Simulation summary

- Co3WN5 in P3: the learned potential PET-OMat, at its own relaxed structure and not DFT's V_0 (MLIP-relaxed structure) 18.31 Å³ per atom, formation energy ΔE_f with structures relaxed and evaluated by a machine-learned interatomic potential 0.020 eV per atom, energy relative to competing phases from a machine-learning potential at its own optimized geometries 136 meV per atom
- LaCoNi₄ in Cmmm: r2SCAN meta-GGA E_form -0.17 eV per atom; vs measured: LaCoNi4 (CaCu5 type, P6/mmm): formation enthalpy -147.3 kJ/mol (298 K)
- CaFeZnAs₂ in P4/nmm: r2SCAN meta-GGA maximum local magnetic moment 2.79 μ_B, spontaneous magnetization 0.00 T, magnitude of the spin polarization at the Fermi level 0.00 %, energetic preference for ferromagnetism over the lowest-lying alternative ordering -238 meV per magnetic atom
- Ga5C4 in P-1: r2SCAN meta-GGA E_form 0.04 eV per atom
- AgSbTeSe in P3m1: HSE06 hybrid DFT calculated E_g 0.99 eV
- CrVF₇ in C222₁: r²SCAN+U+rVV10 calculated minimum direct band gap 1.42 eV
- ScZrMn3Co in Cmc21: PBEsol+DMFT at 600 K with a fixed double counting share of the density of states projected onto magnetic ions at the poorer gap edge in dynamical mean-field theory (0 if there is no gap or a wide band sets it) 0.00 %
- VNi₂ in Cmcm: r2SCAN meta-GGA magnetic moment per atom 0.00 μ_B/atom
- Ta2Ru3 in Pnma: revTPSS volume per atom 15.2 Å³ per atom
- AgCuPdO₂ in C2/m: r2SCAN meta-GGA volume per atom 12.6 Å³ per atom
- NiAs-type MnSb in P63/mmc: r2SCAN meta-GGA E_form -0.23 eV per atom; vs measured: formation enthalpy -27.2 kJ/mol (hexagonal, 298 K)
- Ag₄PtSe₃ in P3: r²SCAN+rVV10 volume per atom 20.3 Å³ per atom
- Li₂NiMn₃O₈ in P4₃32: r²SCAN+U magnetic moment per atom 0.50 μ_B/atom; vs measured: saturation moment per atom 0.4571 μB (cation-ordered cubic spinel, powder, 2 K, VSM magnetization isotherm)
- Sr2AgF7 in P21/c: r2SCAN meta-GGA volume per atom 14.4 Å³ per atom
- Al₂RuVO₆ in R32: r²SCAN+U (remark: the magnetic order is undecided) maximum local magnetic moment 1.48 μ_B, spontaneous magnetization 0.13 T, magnitude of the spin polarization at the Fermi level 100 %, energetic preference for ferromagnetism over the lowest-lying alternative ordering 0.0 meV per magnetic atom
- NaAuHfO3 in Cm: r2SCAN meta-GGA magnetic moment per atom 0.00 μ_B/atom